Computed values

NbPd$_2$ in Immm, -3% biaxial strain in the (100) plane by DFT-HSE06 => computed bandgap energy 0.00 eV
AuCsF$_6$ in R$\bar{3}$m by PBEsol+D3(BJ) => computed bandgap energy 2.10 eV
AlPdTe$_4$ in P$\bar{1}$ by DFT-HSE06 => computed bandgap energy 0.00 eV
CdZn3O4 in P-43m by r²SCANh => computed bandgap energy 1.58 eV; vs measured: CdZn3O4 (alloy, P63mc): band gap 2.46 eV (film, near-band-edge luminescence)
InB4NAs4 in R3m, -2.4% biaxial strain in the (10-10) plane by PBE0 => computed bandgap energy 1.67 eV
NiTa$_2$ in P4/nmm by HISS+SOC => computed bandgap energy 0.00 eV; vs measured: NiTa2 (C16, I4/mcm): band gap 0 eV (a metal, no gap)
TiRh2Al3 in P4/mmm by DFT-HSE06 => computed bandgap energy 0.00 eV
CaGe$_2$Sc in Amm2 by DFT-PBEsol => computed bandgap energy 0.00 eV
3R delafossite CuO$_2$Y by DFT-HSE06 => computed bandgap energy 3.96 eV; vs measured: CuO2Y (phase not stated): optical gap 3.5 eV
ordered Mg$_{0.75}$Zn$_{0.25}$O in Pmm2, +3% biaxial strain in the (001) plane, other dimensions held by DFT-HSE06 => computed bandgap energy 3.39 eV
AuK in Cmcm by ωB97X => computed bandgap energy 3.26 eV
CoPtNi2 in F222 by PBEsol+DMFT => computed bandgap energy 0.00 eV
Ba3SiSe2S2O in Cm by DFT (LDA) => computed bandgap energy 2.60 eV
GeIr in Pnma by DFT-r2SCAN => computed bandgap energy 0.00 eV; vs measured: band gap 0 eV (a metal, no gap)
CGe$_3$Si$_2$ in P3m1, +0.5% biaxial strain in the (10-10) plane by SCAN => computed bandgap energy 0.00 eV
CaPSc in P4/nmm by DFT-HSE06 => computed bandgap energy 0.00 eV
Ba$_2$O$_7$Sb$_2$ in Imma by EV93 => computed bandgap energy 1.64 eV
stannite Cu$_2$GeHgS$_4$ by PBE0 => computed bandgap energy 1.86 eV; vs measured: Cu2GeHgS4 (high-temperature orthorhombic, Pmn21): band gap 1.6 eV
B27 SiTi, -0.5% biaxial strain in the (001) plane by r²SCAN+D3(BJ) => computed bandgap energy 0.00 eV; vs measured: unstrained SiTi (Pnma): band gap 0 eV (metallic, no gap)
BaEu$_3$Zn$_2$ in P4mm by DFT-HSE06 => computed bandgap energy 0.00 eV
Ca6ZrSe8 in Fm-3m, at 2 GPa by DFT-HSE06 => computed bandgap energy 2.47 eV
CdHg$_2$Se$_2$Te in Cmc2$_1$ by SOGGA11-X => computed bandgap energy 2.07 eV
Al$_2$GaInN$_4$ in Amm2, -1.5% biaxial strain in the (001) plane, other dimensions held by r²SCANh => computed bandgap energy 2.96 eV
Ag$_2$S$_2$SeSiTeZn in Cm by DFT-r2SCAN => computed bandgap energy 0.62 eV